WC run on ScGa3 in Fm-3m finished: computed band-gap energy = 0.00 eV [measured: ScGa3 (Pm-3m): band gap 0 eV (a metal, no gap)]
DFT-LDA run on Ga7As5Sb2 in I-4m2 finished: computed band-gap energy = 0.00 eV
OFR2 run on Al8Ga in I4/mmm finished: computed band-gap energy = 0.00 eV
r2SCAN+SOC run on Ag2AlSn in P4/mmm finished: computed band-gap energy = 0.00 eV